Hg2TeO5 (Pna21): calculated and measured properties

Volume. Calculations give 13.65 Å³/atom with r²SCAN and 13.37 Å³/atom with r2SCAN+rVV10. In the lab it is 13.42 Å³/atom (diffraction).